Computed values

Compound & Space group & System & Method & Remark & Result & observed \\
\hline
monoclinic Ba3 Cu6 Mg1 Zn2 & C2/m, #12 & - & LDA & - & calculated band gap Eg 0.00 eV & - \\
B5PAs2Sb2 & Imm2 & - & r2SCAN & without LO-TO splitting & maximum zone-center phonon frequency (no LO-TO splitting) 725 1/cm & - \\
BaCu4As2 & Cmmm & - & PBEsol & - & density of states N(E) averaged over approximately EF ± 0.2 eV 0.381 states/eV per atom & - \\
rhombohedral Co1 Ge2 Pt1 Si2 & R-3m, #166 & cell parameters taken from CoNiGe2Si2 & r2SCAN & - & c-axis resistivity scaling figure of merit (ρ0λ) 21.31 10⁻¹⁶ Ω m² & - \\
cubic Al1 Mn1 Rh2 & Fm-3m, #225 & - & HSE06 & - & mean atomic volume 13.7 Å³ per atom & - \\
tetragonal Au1 Ge2 Ni1 Y1 & I-4m2, #119 & cell parameters taken from YCuNiGe2 & PBEsol & - & calculated band gap Eg 0.00 eV & - \\
ScCuS2 & R-3m & - & r2SCAN & - & lowest Γ-point phonon frequency excluding acoustic modes (imaginary reported as negative) 77.32 1/cm & - \\
anatase TiO2 & - & [110] axis strained uniaxially by +0.5% & TASK & - & calculated band gap Eg 2.97 eV & unstrained TiO2 (anatase, I41/amd): band gap = 3.2 eV (bulk value) \\
tetragonal Nb1 Ni1 & P4/mmm, #123 & cell parameters taken from VNi & r2SCAN+SOC & - & density of states N(E) averaged over approximately EF ± 0.2 eV 0.594 states/eV per atom; largest atomic spin magnetic moment 0.005 μ_B & - \\
monoclinic Hg1 Se1 Te4 Zn4 & Cm, #8 & -0.75% (001) biaxial strain & PBEsol & - & lowest Γ-point phonon frequency excluding acoustic modes (imaginary reported as negative) 24.81 1/cm & - \\
LiTlCl2 & Cmcm & -3% biaxial strain in the (010) plane & HSE06 & - & calculated band gap Eg 4.02 eV & - \\
rhombohedral Cd3 Mg1 S2 Se2 & R3m, #160 & - & PBEsol & without LO-TO splitting & maximum zone-center phonon frequency (no LO-TO splitting) 312 1/cm & - \\
rhombohedral Ca2 Cd2 Te5 Zn1 & R3m, #160 & - & HISS+SOC & - & calculated Eg^dir 1.758 eV & - \\
trigonal As2 Mg1 Zn2 & P-3m1, #164 & - & SevenNet-l3i5 (machine-learned potential) & - & G_VRH 11.80 GPa; Young's modulus E in the Hill approximation 33.09 GPa; second-order elastic constant C11 91.41 GPa; second-order elastic constant C12 50.15 GPa; second-order elastic constant C13 34.73 GPa; second-order elastic constant C33 86.49 GPa & - \\
trigonal Hg2 Mg3 S6 Zn1 & P3m1, #156 & - & PBEsol & - & mean atomic volume 22.9 Å³ per atom & - \\
MgZnGeSe4 & I-4 & - & PBEsol & - & electron band mass 0.16 mₑ & - \\
tetragonal Be1 Hg1 S2 & I-42d, #122 & - & rMGGAC & - & calculated Eg^dir 2.437 eV & - \\
Nb6MoZn & I4/mmm & - & PBEsol & without LO-TO splitting & maximum zone-center phonon frequency (no LO-TO splitting) 228 1/cm & - \\
CaLaPdZn & F-43m & on the lattice of CaLaPdAu & WC & - & density of states N(E) averaged over approximately EF ± 0.2 eV 0.727 states/eV per atom; avg. Fermi velocity vF 4.550 10⁵ m/s & - \\
rhombohedral Ag3 Nb1 S3 Se1 & R3m, #160 & cell parameters taken from Ag3VS3Se & HSE06 & - & calculated band gap Eg 2.50 eV & - \\
wulfenite (PbMoO4) & - & - & r2SCAN & - & lattice constant a 5.455 Å; unit-cell parameter c 12.07 Å; volumetric mass density 6.792 g/cm³; mean NN distance 1.916 Å; average nearest-neighbor distance around Pb (CN = 8) 2.626 Å & a = 5.435, c = 12.11 Å (wulfenite), density = 6.95 g/cm³ (X-ray density) \\
CsCl-type PdCu & - & -1% (111) biaxial strain & LDA & - & density of states N(E) averaged over approximately EF ± 0.2 eV 0.961 states/eV per atom; avg. Fermi velocity vF 3.162 10⁵ m/s; elastic strain energy 3.019 meV atom⁻¹; mean in-plane stress σ∥ (positive = tensile) -3.888 GPa & - \\
monoclinic S2 Se4 Sn2 Ti1 & C2/m, #12 & - & HSE06+D3(BJ) & doubtful: the cell's symmetry or starting geometry may have kept it from a lower structure & calculated band gap Eg 0.57 eV & - \\
orthorhombic Hf1 Mo1 Ta1 W1 & Pmmm, #47 & - & PET-MAD-S 1.6 (machine-learned potential) & - & G_VRH 52.52 GPa; Young's modulus E in the Hill approximation 142.9 GPa; νH 0.360; longitudinal sound velocity vl (polycrystalline) 3.982 km/s; speed of sound (shear waves, polycrystal) 1.861 km/s; Debye temperature (elastic) 240.3 K & - \\
SnSi7 & Amm2 & +2.25% uniaxial strain along [001], other dimensions held & GFN1-xTB (tight binding) & - & elastic strain energy 4.185 meV atom⁻¹; uniaxial stress σ (positive in tension) 2.549 GPa & - \\
AgCu2VSe4 & P-42m & - & HSE06 & - & calculated Eg^dir 1.965 eV & - \\
monoclinic F1 Rb1 Se2 Sn1 & P21/m, #11 & - & SCAN+rVV10 & - & calculated band gap Eg 1.37 eV & - \\
triclinic Al1 In1 O8 Os2 & P-1, #2 & - & HSEsol & - & largest atomic spin magnetic moment 1.497 μ_B & - \\
L12 FePd3 & - & - & MEAM (force field) & without LO-TO splitting & maximum zone-center phonon frequency (no LO-TO splitting) 195 1/cm & - \\
Fe3PtN & Pm-3m & - & TPSS & - & magnetization M 1.64 μB/atom & saturation moment per atom = 1.58 μB (fcc) \\
rutile GeO2 & - & shear strain of +3.6% between the [001] and [100] directions & SOGGA & without LO-TO splitting & maximum zone-center phonon frequency (no LO-TO splitting) 823 1/cm & unstrained GeO2 (rutile-type, P42/mnm): highest zone-centre phonon = 873 cm⁻¹ (300 K, micro-Raman spectroscopy) \\
Zn7S2Se3Te2 & R3m & - & HSE06 & - & calculated band gap Eg 1.34 eV & - \\